{"formula": "tetragonal BaPbO3", "sg": "I4/mcm", "case": "+1% biaxial strain in the (100) plane", "xc": "r2SCAN+rVV10", "volume [Å³ per atom]": 15.7, "lab value": "unstrained BaPbO3 (C2/m): volume = 15.47 Å³/atom (diffraction)"}
{"formula": "AlCo5Ta2", "sg": "C222, orthorhombic", "xc": "DFT (r2SCAN)", "volume [Å³ per atom]": 12.6}
{"formula": "ordered Hf0.75Ti0.25O2", "sg": "C2/m, monoclinic", "xc": "vdW-DF", "volume [Å³ per atom]": 12.5}
{"formula": "Cd4SSe2Te", "sg": "P3m1, trigonal", "xc": "DFT-PBEsol", "volume [Å³ per atom]": 28.7}
{"formula": "gamma-InSe", "sg": "R3m", "case": "-3% biaxial strain in the (0001) plane", "xc": "r2SCAN+D4", "volume [Å³ per atom]": 28.7}
{"formula": "GeSi2Zr2", "sg": "C2/c, monoclinic", "xc": "DFT-PBEsol", "volume [Å³ per atom]": 16.9}
{"formula": "AsGaInN", "sg": "Pm, monoclinic", "xc": "DFT (r2SCAN)", "volume [Å³ per atom]": 19.0}
{"formula": "AgMo6Pt", "sg": "Pm-3, cubic", "xc": "BEEF-vdW", "volume [Å³ per atom]": 16.0}
{"formula": "hcp In", "sg": "P63/mmc", "xc": "BLYP", "volume [Å³ per atom]": 31.5, "lab value": "In (I4/mmm): volume = 26.02 Å³/atom (diffraction)"}
{"formula": "Li2YBiTe4", "sg": "P2/m", "xc": "AM05", "volume [Å³ per atom]": 28.5}
{"formula": "Sr2Cu", "sg": "Fm-3m", "xc": "TM", "volume [Å³ per atom]": 35.5}
{"formula": "ZnNi2Cu3", "sg": "P6/mmm", "xc": "hybrid DFT (HSE06)", "volume [Å³ per atom]": 12.9}
{"formula": "Ba3HfO9TiZr", "sg": "P3m1, trigonal", "case": "ε_biax = -1% in the (0001) plane", "xc": "DFT-PBEsol", "volume [Å³ per atom]": 13.6}
{"formula": "In7Al", "sg": "P-6m2", "xc": "DFT (r2SCAN)", "volume [Å³ per atom]": 25.3}
{"formula": "VMoSe4", "sg": "P-6m2", "xc": "BEEF-vdW", "volume [Å³ per atom]": 22.4}
{"formula": "Al4BaO9Sr2", "sg": "R-3m, rhombohedral", "xc": "MACE-MPA-0+D3(BJ) (machine-learned potential)", "volume [Å³ per atom]": 11.3}
{"formula": "GaNaO4Si", "sg": "I-4, tetragonal", "xc": "MACE-MPA-0 (machine-learned potential)", "volume [Å³ per atom]": 14.2}
{"formula": "double perovskite Ba2HoO6Sb", "case": "ε_biax = -1.5% in the (001) plane", "xc": "DFT (r2SCAN)", "remark": "not the ground state", "volume [Å³ per atom]": 14.6}
{"formula": "HfTiMoZn", "sg": "P4mm", "xc": "hybrid DFT (HSE06)", "volume [Å³ per atom]": 17.2}
{"formula": "InS2SbSe", "sg": "P21/m, monoclinic", "xc": "HSE06+D3(BJ)", "volume [Å³ per atom]": 24.5}
{"formula": "Ga3NiPt2Y3", "sg": "P-62m, hexagonal", "xc": "DFT (r2SCAN)", "volume [Å³ per atom]": 19.0}
{"formula": "Hf2AlC MAX phase", "sg": "P63/mmc", "xc": "hybrid DFT (HSE06)", "volume [Å³ per atom]": 16.6}
{"formula": "Ge2LuRu4Si2Y", "sg": "Amm2, orthorhombic", "xc": "r2SCAN+SOC", "volume [Å³ per atom]": 16.8}
{"formula": "PtTa", "sg": "P4/nmm, tetragonal", "case": "ε_biax = +3% in the (100) plane", "xc": "PET-OMat-S (machine-learned potential)", "volume [Å³ per atom]": 17.3}